Computed values

| compound | space group | functional | remark | result | measured |
|---|---|---|---|---|---|
| MoFeIrGe | F-43m | PBEsol | not the ground state | elastic constant C12 195.0 GPa; elastic constant C44 88.28 GPa; highest spin moment of any atom 2.221 μB; Poisson's ratio ν_H in the Hill approximation 0.352; v_L (polycrystal) 5.172 km/s; transverse wave speed c_T in a polycrystalline solid 2.472 km/s | - |
| MnCo2Zn | Fm-3m | PBEsol | - | elastic constant C12 202.2 GPa; elastic constant C44 162.7 GPa; highest spin moment of any atom 2.341 μB; Poisson's ratio ν_H in the Hill approximation 0.348 | - |
| CrMn2Pt | Fm-3m | r2SCAN | doubtful: the run may have ended in a false, metastable or unconverged electronic or spin state | elastic constant C12 125.2 GPa; elastic constant C44 96.96 GPa; highest spin moment of any atom 4.077 μB | - |
| TiRhCoPb | F-43m | PBEsol | not the ground state | elastic constant C12 170.4 GPa; elastic constant C44 65.12 GPa; highest spin moment of any atom 1.290 μB; Poisson's ratio ν_H in the Hill approximation 0.439; v_L (polycrystal) 4.209 km/s; transverse wave speed c_T in a polycrystalline solid 1.385 km/s | - |
| Mn2CoGe | P4/mmm | rVV10 | - | elastic constant C12 141.7 GPa; elastic constant C13 136.0 GPa; elastic constant C33 283.0 GPa; elastic constant C44 118.0 GPa; highest spin moment of any atom 2.239 μB; magnetocrystalline anisotropy energy (MAE, easy axis positive) 0.072 meV atom⁻¹ | - |
| TiAu2Zn | P4/mmm | PBEsol | - | elastic constant C12 126.0 GPa; elastic constant C13 134.9 GPa; elastic constant C33 180.4 GPa; elastic constant C44 78.22 GPa; highest spin moment of any atom 0.623 μB; Poisson's ratio ν_H in the Hill approximation 0.369 | - |
| MnCo3 | P-6m2 | rVV10 | doubtful | elastic constant C12 172.1 GPa; elastic constant C13 103.4 GPa; elastic constant C33 405.5 GPa; elastic constant C44 107.8 GPa; highest spin moment of any atom 1.582 μB; magnetocrystalline anisotropy energy (MAE, easy axis positive) 0.013 meV atom⁻¹ | Co0.75Mn0.25 (alloy, Fm-3m): ordered moment 0.6 μB (for Co, average moment) |
| Mg6TiSe8 | Fm-3m | PBEsol | - | elastic constant C12 30.35 GPa; elastic constant C44 32.63 GPa; Poisson's ratio ν_H in the Hill approximation 0.242; v_L (polycrystal) 4.889 km/s; transverse wave speed c_T in a polycrystalline solid 2.850 km/s; elastic Debye temperature θ_D 340.5 K | - |
| FePd3 | I4/mmm | LDA | - | elastic constant C12 196.0 GPa; elastic constant C13 189.5 GPa; elastic constant C33 290.5 GPa; elastic constant C44 115.6 GPa; highest spin moment of any atom 3.162 μB; magnetocrystalline anisotropy energy (MAE, easy axis positive) -0.046 meV atom⁻¹ | FePd3 (Cu3Au (L1_2) type, ordered, Pm-3m): ordered moment 3 μB (for Fe, extrapolated to 0 K, neutron diffraction and magnetization) |
| CrPd2Ag | P4/mmm | PBEsol | - | elastic constant C12 112.0 GPa; elastic constant C13 138.0 GPa; elastic constant C33 217.8 GPa; elastic constant C44 103.3 GPa; highest spin moment of any atom 3.189 μB; orbital contribution to the magnetic moment of the most magnetic element 0.007 μB | - |
| MnFeGe2 | P4/mmm | PBEsol | - | elastic constant C12 176.5 GPa; elastic constant C13 137.6 GPa; elastic constant C33 313.7 GPa; elastic constant C44 35.68 GPa; highest spin moment of any atom 0.836 μB; Poisson's ratio ν_H in the Hill approximation 0.375 | - |
| MnRu2Li | Fm-3m | PBEsol | not the ground state | elastic constant C12 174.8 GPa; elastic constant C44 86.92 GPa; highest spin moment of any atom 0.786 μB; Poisson's ratio ν_H in the Hill approximation 0.348; v_L (polycrystal) 5.718 km/s; transverse wave speed c_T in a polycrystalline solid 2.762 km/s | - |
| alpha-Fe | - | PBEsol | - | elastic constant C12 175.0 GPa; elastic constant C44 128.0 GPa; highest spin moment of any atom 2.071 μB; Poisson's ratio ν_H in the Hill approximation 0.300; v_L (polycrystal) 6.530 km/s; transverse wave speed c_T in a polycrystalline solid 3.491 km/s | C12 135 GPa (single crystal, 293 K), C44 117.8 GPa (single crystal, 300 K), ordered moment 2.175 μB (α, for Fe, 300 K, spin moment), Poisson's ratio 0.28 (welded), longitudinal speed of sound 5.95 km/s (polycrystal, 295 K), transverse speed of sound 3.26 km/s (polycrystal) |
| PuS | Pm-3m | vdW-DF2 | - | elastic constant C12 40.68 GPa; elastic constant C44 22.62 GPa; highest spin moment of any atom 5.676 μB; Poisson's ratio ν_H in the Hill approximation 0.315; v_L (polycrystal) 3.297 km/s; transverse wave speed c_T in a polycrystalline solid 1.715 km/s | - |
| MnNi2Co | I4/mmm | PBEsol | - | elastic constant C12 176.3 GPa; elastic constant C13 150.6 GPa; elastic constant C33 340.5 GPa; elastic constant C44 150.1 GPa; highest spin moment of any atom 2.542 μB; Poisson's ratio ν_H in the Hill approximation 0.275 | - |
| FeAlPb | I4mm | r2SCAN | doubtful: two programs disagree under PBEsol | elastic constant C12 69.20 GPa; elastic constant C13 37.25 GPa; elastic constant C33 65.79 GPa; elastic constant C44 6.63 GPa; highest spin moment of any atom 2.639 μB; Poisson's ratio ν_H in the Hill approximation 0.383 | - |